First-principles data

compound & symmetry & system & lab value & theory & calculated bandgap [eV] \\
\hline
Na2NiCoO4 & C2/c & - & - & HSE06 & 2.12 \\
GaBi₂AgO₅ & P4/nmm, No. 129 & - & - & r2SCAN+rVV10 & 0.20 \\
Rh₂NiSb₃ & R-3c, No. 167 & - & - & r2SCAN+rVV10 & 0.00 \\
Ge2TcO6 & P1 & - & - & HSE06 & 2.63 \\
Rb₃AsTeSeS₂ & P2₁/c, No. 14 & start: r²SCAN & - & GW (G₀W₀@r2SCAN) & 3.60 \\
Pd₄CoSc₃SbTe₃ & R3m, No. 160 & - & - & r2SCAN & 0.00 \\
ZrSn2O4 & P21/c & - & - & HSE06 & 2.53 \\
KTlBiF6 & P31c & - & - & HSE06 & 4.01 \\
SnInNaO₄ & Pnma, No. 62 & - & - & HSE06 & 2.83 \\
Ni₆TiSi & Fm-3m, No. 225 & - & - & r2SCAN & 0.00 \\
Rh₂ZnO₅ & Imm2, No. 44 & - & - & r2SCAN & 0.00 \\
RuCrSbO₇ & Cc, No. 9 & - & - & r2SCAN+U+rVV10 & 0.00 \\
Cu₂NiGeP₄ & Cm, No. 8 & - & - & r2SCAN+rVV10 & 0.00 \\
vanadium monotelluride & P4/nmm, No. 129 & - & - & r2SCAN+rVV10 & 0.22 \\
TaHfPd₂Se₆ & Cm, No. 8 & - & - & r2SCAN+rVV10 & 0.00 \\
Lu2NiMnO6 & P21/c & - & band gap 1.56 eV (UV-visible absorption) & r2SCAN+U & 2.16 \\